compound & symmetry & system & theory & remark & result & observed \\
\hline
NiPt$_2$CoSi$_4$ & Pm & (001)-plane biaxial strain: +4.5% & PBE & - & maximum first-shell bond length around platinum 2.895 Å; out-of-plane strain normal to (001) -4.201 % & - \\
lanthanum copper oxyselenide (LaCuOSe) & P4/nmm & uniaxial [100] strain of +2% & PBEsol & - & c 8.549 Å; volumetric mass density 7.032 g/cc; average nearest-neighbor distance 2.413 Å; shortest Cu–X distance (X in the first shell) 2.476 Å; maximum first-shell bond length around copper 2.500 Å; mean transverse normal strain -0.622 % & unstrained LaCuOSe (P4/nmm): c = 8.798 Å \\
VTiHf$_2$O$_8$ & Cm & - & PBEsol & - & shortest V–X distance (X in the first shell) 1.665 Å; maximum first-shell bond length around vanadium 1.665 Å & - \\
GeSc$_2$S$_4$ & I$\bar{4}$m2 & - & MACE-MPA-0 (machine-learned potential) & - & frequency of the lowest Γ-point optical mode (negative values denote imaginary frequencies) -59.88 1/cm & - \\
ScCu2GaO4 & P-3m1 & +3% biaxial strain in the (0001) plane, other dimensions held & MACE-MPA-0 (machine-learned potential) & - & E$_{strain}$ 18.18 meV atom⁻¹; mean in-plane normal stress in the tension-positive convention 7.493 GPa & - \\
Ti$_4$CN$_3$ & R$\bar{3}$m & (0001)-plane biaxial strain: -3% & GFN1-xTB (tight binding) & - & atomic volume 9.0 Å³/atom & - \\
TaNb2CO2 & Cm & +0.5% uniaxial strain along [010] & PBE & - & maximum first-shell bond length around carbon 2.291 Å; mean transverse normal strain -0.128 % & - \\
ordered Sn$_{0.25}$Si$_{0.25}$Ge$_{0.5}$ & P3m1 & - & PET-MAD-S 1.6 (machine-learned potential) & - & atomic volume 25.0 Å³/atom & - \\
HgBa2CuO4 & P4/mmm & - & RPBE & - & mean density of states in a window of roughly ±0.2 eV centred on E$_F$ 0.090 states/eV per atom & - \\
YInGa2O6 & Cm & -2.4% uniaxial strain along [100] & PBE & - & calculated E$_{gap}$ 1.98 eV & - \\
Sn$_3$TiO$_8$ & P2 & - & PBEsol & - & E$_f$ -2.09 eV per atom & - \\
Li$_2$HOCl & Pnma & (001)-plane biaxial strain: +1.2% & PBEsol & - & maximum first-shell bond length around lithium 1.937 Å; out-of-plane strain normal to (001) -1.366 % & - \\
tantalum arsenide (TaAs) & I4$_1$md & (001)-plane biaxial strain: -0.75% & SevenNet-0+D3(BJ) (machine-learned potential) & - & E$_{strain}$ 1.535 meV atom⁻¹; mean in-plane normal stress in the tension-positive convention -1.867 GPa & - \\
L12 LaSn3 & Pm-3m & - & PBE+D3 & - & atomic volume 27.8 Å³/atom & volume 27.34 Å³/atom (diffraction) \\
β-B$_2$HfO$_5$ & - & strained +4.5% in shear between [001] and [010] & PBE & - & E$_{strain}$ 8.057 meV atom⁻¹; shearing stress (τ) 6.612 GPa & - \\
Sn$_3$ZrS$_8$ & R$\bar{3}$m & (0001)-plane biaxial strain: -0.75% & PBE & - & m$_h$* (harmonic average over directions) 0.934 m₀; E$_{strain}$ 0.747 meV atom⁻¹; mean in-plane normal stress in the tension-positive convention -0.660 GPa & - \\
VNbO$_5$ & Pmn2$_1$ & - & PBE+U & - & atomic volume 13.5 Å³/atom & - \\
O3-lithium cobalt oxide & - & (11$\bar{2}$0)-plane biaxial strain: -1.5% & BLYP & doubtful & m$_h$* (harmonic average over directions) 4.195 m₀ & - \\
SnPb & R$\bar{3}$m & - & PW91 & doubtful: it includes the strain energy of another functional's geometry & relative energy E$_{rel}$ (reference: I$\bar{4}$m2 structure) -55.64 meV atom⁻¹ & - \\
SnIn$_3$Au$_4$ & Pmm2 & - & PBE & - & mean density of states in a window of roughly ±0.2 eV centred on E$_F$ 0.315 states/eV per atom & - \\
Li3PS4 & Pmn21 & - & PBEsol & - & volumetric mass density 1.938 g/cc; average nearest-neighbor distance 2.175 Å; a 7.684 Å; cell length b 6.542 Å; c 6.137 Å; ⟨d$_{NN}$⟩ (Li site, 4-fold coordination) 2.428 Å & a = 7.756, b = 6.563, c = 6.136 Å (298 K, time-of-flight neutron powder diffraction, on the paper's own axes) \\
Li2FeCuO4 & I-4m2 & - & PET-OMat-S (machine-learned potential) & - & C44 82.10 GPa; Voigt-Reuss-Hill Poisson ratio ν$_{VRH}$ 0.243; longitudinal wave speed c$_L$ in a polycrystal 7.229 km/s; transverse wave speed c$_T$ in a polycrystalline solid 4.214 km/s; θ$_D$^el 670.4 K & - \\
Sn3Ge3N8 & R3 & -0.8% biaxial strain in the (0001) plane & HSE06@PBE & - & calculated E$_{gap}$ 1.93 eV & - \\
ordered Ge$_{0.125}$Si$_{0.875}$ & Cm & (001)-plane biaxial strain: +3.6% & PBEsol & - & maximum first-shell bond length around germanium 2.466 Å; out-of-plane strain normal to (001) -2.280 % & - \\